At the r²SCAN level, Ti4Zn2O [Fd-3m] shows an energy of formation of -0.97 eV per atom.
At the r²SCAN level, MnAl5 [C2/m] shows an energy of formation of -0.11 eV per atom.
At the r²SCAN level, NaSrAs [P-62m] shows an energy of formation of -1.07 eV per atom.
At the r²SCAN+rVV10 level, Ga4Ge3O12 [P-1] shows an energy of formation of -1.91 eV per atom.
At the r²SCAN level, KBePO4 [Pna2_1] shows an energy of formation of -2.70 eV per atom.
According to r²SCAN+rVV10, LaScO3 [Imma] has an energy of formation of -3.88 eV per atom.
At the HSE06+D3 level, GaAlSeS2 [Cmc21] shows an energy of formation of -0.98 eV per atom.
According to r²SCAN, Ti2N2F [I4/mmm] has an energy of formation of -2.33 eV per atom.
At the r²SCAN level, Sc3GaC [Pm-3m] shows an energy of formation of -0.79 eV per atom.
At the r²SCAN level, K2SnO3 [Pnma] shows an energy of formation of -1.78 eV per atom.
At the r²SCAN level, SrMg2Bi2 [P-3m1] shows an energy of formation of -0.76 eV per atom.
At the r²SCAN level, AlSi2P [I-42d] shows an energy of formation of -0.01 eV per atom.
According to r²SCAN, MnCo3Ge2 [P-3m1] has an energy of formation of -0.19 eV per atom.
At the r²SCAN level, α-Li3BN2 shows an energy of formation of -0.96 eV per atom. As measured, it has a formation enthalpy of -534.5 kJ/mol (high-temperature oxide melt drop solution calorimetry).
According to r²SCAN+rVV10, Ga2Te5 [I4/m] has an energy of formation of -0.29 eV per atom.
According to r²SCAN, MnAlGe [Fdd2] has an energy of formation of -0.11 eV per atom.
According to r²SCAN, LuMn5Al7 [Imm2] has an energy of formation of -0.32 eV per atom.
At the r²SCAN+rVV10 level, Rb3AuPb4 [Pmmn] shows an energy of formation of -0.33 eV per atom.
At the r²SCAN level, Mn3Co2 [P4132] shows an energy of formation of -0.03 eV per atom.
At the r²SCAN+U level, GdCuO2 [R-3m] shows an energy of formation of -2.58 eV per atom.
At the r²SCAN level, BaAu [Pnma] shows an energy of formation of -0.79 eV per atom.
At the r²SCAN level, Ni3Cu2Ga [P4/mmm] shows an energy of formation of -0.14 eV per atom.
At the r²SCAN level, Co4ZnSi3 [R3] shows an energy of formation of -0.34 eV per atom.
At the r²SCAN+U+rVV10 level, Ti3SnO8 [P2] shows an energy of formation of -2.96 eV per atom.
According to r²SCAN+rVV10, BaMg2Sb2 [P-3m1] has an energy of formation of -0.96 eV per atom.
At the r²SCANh level, BaHgS2 [Pmc2_1] shows an energy of formation of -1.42 eV per atom.
At the GGA-PBEsol level, Ti3NiO [Cmcm] shows an energy of formation of -1.36 eV per atom.
According to r²SCAN, ScNi5 [P6/mmm] has an energy of formation of -0.26 eV per atom.
According to r²SCAN, La3Ni4Ga4 [I-43m] has an energy of formation of -0.57 eV per atom.
According to r²SCAN+rVV10, K4SeI2 [Cmce] has an energy of formation of -1.42 eV per atom.
At the r²SCAN level, NdTh8 [I4/mmm] shows an energy of formation of 0.02 eV per atom.
According to r²SCAN+D4, Hf3Te2 [I4/mmm] has an energy of formation of -0.70 eV per atom.